{"compound": "HfNbC2", "space_group": "No. 123", "system": "+1.6% biaxial strain in the (100) plane", "method": "PET-MAD-S 1.6 (machine-learned potential)", "V/N [Å3/atom]": 12}
{"compound": "B4 MgS", "method": "DFT (PBEsol)", "V/N [Å3/atom]": 23, "lab value": "MgS (Fm-3m): volume = 17.61 Å³/atom (diffraction)"}
{"compound": "Mo3IrPt2Si3", "space_group": "No. 156", "method": "DFT (PBE)", "V/N [Å3/atom]": 17}
{"compound": "Nb6PtAu", "space_group": "No. 200", "system": "-1.6% biaxial strain in the (001) plane", "method": "DFT (r2SCAN)", "V/N [Å3/atom]": 17}
{"compound": "GaScO3", "space_group": "R3c", "method": "PET-OMAD-S (machine-learned potential)", "V/N [Å3/atom]": 11}
{"compound": "tetragonal SrRuO3", "space_group": "No. 140", "system": "-0.5% biaxial strain in the (001) plane", "method": "MACE-MPA-0 (machine-learned potential)", "V/N [Å3/atom]": 12, "lab value": "unstrained SrRuO3 (Pnma): volume = 12.08 Å³/atom (diffraction)"}
{"compound": "B2SbN", "space_group": "No. 115", "method": "DFT (PBEsol)", "V/N [Å3/atom]": 12}
{"compound": "GdGa2AlO6", "space_group": "No. 8", "method": "MACE-MPA-0+D3(BJ) (machine-learned potential)", "V/N [Å3/atom]": 12}
{"compound": "SrSc2HfO6", "space_group": "R32", "system": "at 12 GPa", "method": "DFT (PBEsol)", "V/N [Å3/atom]": 12}
{"compound": "CaMg2Bi2", "space_group": "No. 164", "method": "DFT (PBEsol)", "V/N [Å3/atom]": 29, "lab value": "volume = 29.76 Å³/atom (diffraction)"}
{"compound": "ordered Sn0.125Si0.875", "space_group": "No. 160", "method": "DFT (r2SCAN)", "V/N [Å3/atom]": 22}
{"compound": "zircon LuVO4", "system": "+1.5% uniaxial strain along [001]", "method": "PET-OMat-S (machine-learned potential)", "V/N [Å3/atom]": 13, "lab value": "unstrained LuVO4 (I41/amd): volume = 12.80 Å³/atom (298 K, diffraction)"}